NiGe (nickel monogermanide) (P4/nmm), (110) in-plane biaxial strain of -4.5%, no out-of-plane cell relaxation; rVV10; calculated band gap 0.00 eV
SrCaPt3Cu (R3m); DFT-PBEsol; calculated band gap 0.00 eV
Rb2ZnF6 (Fm-3m), fixed Rb2HgF6 cell; DFT-HSE06 (remark: doubtful: a missing or small moment may come from starting with too little spin, or none); calculated band gap 0.00 eV
Ta2NbGe2 (P4/mbm); DFT-PBEsol; calculated band gap 0.00 eV
La2InSn (P4/mmm), fixed La2InGa cell; DFT-PBEsol; calculated band gap 0.00 eV
K2CuIrH6 (P-3m1), (0001)-plane biaxial strain: +0.5%; GW (G₀W₀@r²SCAN); calculated band gap 3.31 eV
Bi2TeO6 (Ccce), fixed Bi2SeO6 cell; EV93; calculated band gap 1.59 eV
Mg3PtAu2 (P4/mmm); DFT (LDA); calculated band gap 0.00 eV
In6NP4As (R3), -2% biaxial strain in the (0001) plane; r²SCAN0; calculated band gap 1.39 eV
In2Al2PBi3 (P-4m2); PBEsol0 (remark: doubtful: the run may have ended in a false, metastable or unconverged electronic or spin state); calculated band gap 0.00 eV
AgGa2AsTe2 (I-4m2); PBEsol+D3(BJ); calculated band gap 0.00 eV
CsIrS2 (R3m); HISS; calculated band gap 2.92 eV
Ba3SeTe2 (Immm); DD-PBE0+SOC; calculated band gap 2.46 eV
Si2SeS2 (Cc); LDA+SOC; calculated band gap 1.88 eV
trigonal Se (P3121); rVV10; calculated band gap 0.56 eV [measured: band gap 1.8 eV (hexagonal selenium, quoted experimental value)]
Sn5GeSi3C (Cm); DFT-HSE06; calculated band gap 0.00 eV
IrPtRu2Ni4Si4 (I4mm); DFT-HSE06; calculated band gap 0.00 eV
YCo2BGe (I4mm); DFT (LDA); calculated band gap 0.00 eV
Al3BN2P2 (P-4m2), +1.6% biaxial strain in the (001) plane; DFT-HSE06; calculated band gap 1.35 eV
Cu2Hg2Ga2TeS5 (P1); DFT-r2SCAN; calculated band gap 0.00 eV
CaBi2HfO6 (R3); MN15; calculated band gap 5.93 eV
Cr2FeAl (Pmmm), (001) in-plane biaxial strain of +2.4%, no out-of-plane cell relaxation; DFT-r2SCAN (remark: doubtful); calculated band gap 0.00 eV
Ag4Zn2SnGeS8 (P1); HISS; calculated band gap 2.66 eV
TiAu2 (P4/nmm); HISS; calculated band gap 0.00 eV